{"compound": "rhombohedral CdPSe3", "space_group": "R-3, #148", "system": "two-dimensional crystal, 2 ML", "method": "LAK", "hole mass (harmonic mean over directions) [m_e]": 0.608}
{"compound": "trigonal Ga2AsSb (11-20) surface", "space_group": "P3m1, #156", "system": "8.4-Å-thick slab", "method": "r²SCAN+D3(BJ)-ATM", "ionization energy [eV]": 5.15}
{"compound": "monoclinic Sn3SiO8", "space_group": "C2/m, #12", "system": "neutral Sn vacancy (VSn) (site 2 of 2), periodic cell with 36 atoms", "method": "DFT-PBEsol", "net spin moment of the cell [μB]": 3.95, "largest spin moment on one atom [μB]": 0.603}
{"compound": "YCl", "system": "S substituting for Cl in a sheet, 25% S", "method": "DFT-PBE", "density of states within about 0.4 eV of the Fermi level [states/eV per atom]": 0.967}
{"compound": "Zr2CN", "space_group": "P4/mmm", "system": "(110) surface, 13.8 Å film", "method": "DFT-PBE", "work function [eV]": 2.95}
{"compound": "TiSe", "space_group": "Pnma", "method": "DFT-PBEsol", "lattice constant a [Å]": 6.402, "lattice constant b [Å]": 3.409, "lattice constant c [Å]": 6.176, "density [g/cm³]": 6.251, "mean distance to the nearest neighbour [Å]": 2.514, "shortest distance between two atoms [Å]": 2.514, "expt.": "a = 6.462, b = 3.494, c = 6.222 Å (X-ray diffraction, on the paper's own axes)"}
{"compound": "orthorhombic Ni2GeSi (010) surface", "space_group": "Pmc21, #26", "system": "5.8-Å-thick slab", "method": "DFT-PBE", "theoretical band gap [eV]": 0.00}
{"compound": "2H-gold (0001) surface", "system": "12.2-Å-thick slab", "method": "DFT (LDA)", "density of states within about 0.2 eV of the Fermi level [states/eV per atom]": 0.270}
{"compound": "rhombohedral Sn2RbKO3", "space_group": "R-3m, #166", "method": "MACE-MPA-0 (machine-learned potential)", "bulk modulus [GPa]": 21}
{"compound": "rutile titanium dioxide (100) surface", "space_group": "P42/mnm, #136", "system": "6.9-Å-thick slab", "method": "hybrid DFT (HSE06)", "ionization energy [eV]": 8.87, "expt.": "TiO2 (P42/mnm): ionisation energy = 7.67 eV (single crystal, (110) face, UPS work function plus XPS valence-band edge)"}
{"compound": "Bi4Se4I3Br", "space_group": "Pm", "method": "rev-vdW-DF2", "formation energy [eV/atom]": -0.59}
{"compound": "K3Na3B2S6", "space_group": "P-1", "system": "Sb substituting for S (site 2 of 3), 1 in 12", "method": "DFT-PBE", "net spin moment of the cell [μB]": 1, "largest spin moment on one atom [μB]": 0.272}